formula; space group; system; experimental value; method; volume per atom [A^3/atom]
Sr₂GeS₄; Ama2; -; -; r²SCAN; 26
Y₄In₃Al(AsO₄)₈; I4̄2m; -; -; B3LYP; 13
Ti5Al2Sn; I4/mmm; -; -; r²SCAN; 17
V₃WTe₇Se; R3m; -; -; r2SCAN+rVV10; 25
Pb; Fm3̄m; -; volume = 30.32 Å³/atom (diffraction); r²SCAN; 31
Mo₂₇C; I4/mmm; spin-paired calculation; -; r²SCAN; 15
Ga₃SiCN₃; Pm; -; -; HSE06; 11
Au9Ge2O8(NO3); P1; -; -; r²SCAN; 15
Hf4Co2In5; P2/m; -; -; r²SCAN; 20
BiTiNbO₆; P1; -; -; r²SCAN; 13
KCdCl₃; Pnma; -; -; HSE06+D3; 25
Ti₃SiC₂ MAX phase; -; -; volume = 12.06 Å³/atom (diffraction); r²SCAN; 12
CaMgPt₂P₂; Pmc2₁; -; -; r²SCAN; 18
Sc₂SiS; I4₁/amd; -; -; r²SCAN; 19
Gd12Ta3AsO28; C2/m; -; -; r²SCAN; 13
ThAg8Al4; I4/mmm; -; -; r²SCAN; 18